With rVV10, we obtain for BiSbTe3 (P2/m, #10) (remark: doubtful: the gap is so narrow that the bands may be crossed or inverted) a calculated bandgap energy of 0.09 eV.
Calculations on Ag2ZnSiS4 (I-42m, #121) with WC yield a calculated bandgap energy of 1.06 eV. Experimentally, Ag2ZnSiS4 (monoclinic, Pc) has a band gap of 3.28 eV (direct).
With HISS, we obtain for CN (Pnnm, #58) (-3% biaxial strain parallel to (010)) a calculated bandgap energy of 6.63 eV.
With DFT (r2SCAN), we obtain for MoW7 (P4/mmm) a calculated bandgap energy of 0.00 eV.
Calculations on FeGa2 (Pmmm, #47) with DFT (PBEsol) yield a calculated bandgap energy of 0.00 eV.
Calculations on Sc2O2S (P-3m1, #164) (-3% [0001] uniaxial strain) with GW (G0W0 from PBEsol) yield a calculated bandgap energy of 4.09 eV.
Calculations on Al2Te3 (I41md, #109) with DFT (PBEsol) yield a calculated bandgap energy of 1.58 eV. When Al2Te3 (phase not stated) is measured, the band gap is 2.5 eV.
Calculations on SnSe2 (R-3m) with r2SCAN+rVV10 yield a calculated bandgap energy of 0.55 eV. Measurements on SnSe2 (P-3m1) find a band gap of 1.31 eV (indirect absorption edge at 5-300 K).
With DFT (PBEsol), we obtain for Tl2VF6 (Fm-3m, #225) (-0.8% [111] uniaxial strain) a calculated bandgap energy of 0.00 eV.
Calculations on Sc2GaN3 (I4/mmm, #139) (at 9 GPa) with WC+SOC yield a calculated bandgap energy of 0.29 eV.
Calculations on V6GaSb (Pm-3, #200) (at the lattice parameters of V6SnSb) with hybrid DFT (HSE06) yield a calculated bandgap energy of 0.00 eV.
Calculations on Ag3AsS2Te2 (C2, #5) with hybrid DFT (HSE06) yield a calculated bandgap energy of 1.01 eV.
Calculations on La4N3 (I4/mmm) with hybrid DFT (HSE06) yield a calculated bandgap energy of 0.00 eV.
Calculations on Sc2PtAg (P4/mmm, #123) with r2SCAN+SOC yield a calculated bandgap energy of 0.00 eV.
Calculations on Ni4AuCuSn2 (Amm2, #38) with hybrid DFT (HSE06) yield a calculated bandgap energy of 0.00 eV.
With hybrid DFT (HSE06), we obtain for Lu4SiGe3O14 (R-3m, #166) a calculated bandgap energy of 5.56 eV.
With vdW-DF3-opt1, we obtain for MgTiCuZn (F-43m) a calculated bandgap energy of 0.00 eV.
With AM05, we obtain for YZr2N3 (I4/mmm, #139) (-1% biaxial strain parallel to (001)) a calculated bandgap energy of 0.00 eV.
With DFT (PBEsol), we obtain for RbCd4P2As (R-3m, #166) (+0.5% biaxial strain parallel to (0001)) a calculated bandgap energy of 0.00 eV.
Calculations on KNa2Ag3SbP (R3m, #160) with hybrid DFT (HSE06) yield a calculated bandgap energy of 1.02 eV.
Calculations on Rb3TlCl4 (I4/mmm) (+3% biaxial strain in the (100) plane, other dimensions held) with DD-RSH-CAM yield a calculated bandgap energy of 6.71 eV.
With DFT (r2SCAN), we obtain for Mg4AsSe2Cl (I4/mmm, #139) a calculated bandgap energy of 2.00 eV.
With hybrid DFT (HSE06), we obtain for GaPbIO6 (P312, #149) a calculated bandgap energy of 3.07 eV.
Calculations on MgHg2Se2Te (Imm2) with hybrid DFT (HSE06) yield a calculated bandgap energy of 0.84 eV.